{"formula": "tetragonal Br2ClCsPb", "sg": "P4/mmm", "xc": "PET-OMAD-S (machine-learned potential)", "formation energy from the elements [eV/atom]": -1.44}
{"formula": "MnBi2S2Te2", "sg": "R3m", "xc": "rev-vdW-DF2", "formation energy from the elements [eV/atom]": -0.28}
{"formula": "trigonal Mn2SbTe5V", "sg": "P3m1", "case": "2D form, 1 layer", "xc": "LDA", "remark": "doubtful: it includes the strain energy of another functional's geometry", "formation energy from the elements [eV/atom]": 0.14}
{"formula": "orthorhombic Co5Fe7Pt2", "sg": "Cmmm", "xc": "PBEsol", "remark": "doubtful: it includes the strain energy of another functional's geometry", "formation energy from the elements [eV/atom]": 0.00}
{"formula": "orthorhombic CsI3", "sg": "Pnma", "xc": "PBE+D3(BJ)", "remark": "doubtful: it includes the strain energy of another functional's geometry", "formation energy from the elements [eV/atom]": -1.17, "expt.": "formation enthalpy -361.9 kJ/mol, or -0.9377 eV/atom (298.15 K, National Bureau of Standards evaluation of measurements)"}
{"formula": "HfZrO4", "sg": "Pmmn", "xc": "SevenNet-0 (machine-learned potential)", "formation energy from the elements [eV/atom]": -3.43}
{"formula": "cubic C4SiTa3", "sg": "P-43m", "xc": "BLYP", "remark": "doubtful: it includes the strain energy of another functional's geometry", "formation energy from the elements [eV/atom]": -0.05}
{"formula": "orthorhombic B2FeTi", "sg": "Pmn21", "xc": "PET-OMat-S (machine-learned potential)", "remark": "not the ground state", "formation energy from the elements [eV/atom]": -0.63}
{"formula": "orthorhombic C4Hf2NNbTi2", "sg": "Imm2", "xc": "r²SCAN", "formation energy from the elements [eV/atom]": -1.19}
{"formula": "MnP-type PW", "xc": "PBE", "formation energy from the elements [eV/atom]": -0.38}
{"formula": "monoclinic Al4AsP2Sb", "sg": "Cm", "xc": "PBE", "formation energy from the elements [eV/atom]": -0.44}
{"formula": "orthorhombic F2LaN2V", "sg": "Imma", "xc": "PBEsol", "formation energy from the elements [eV/atom]": -2.07}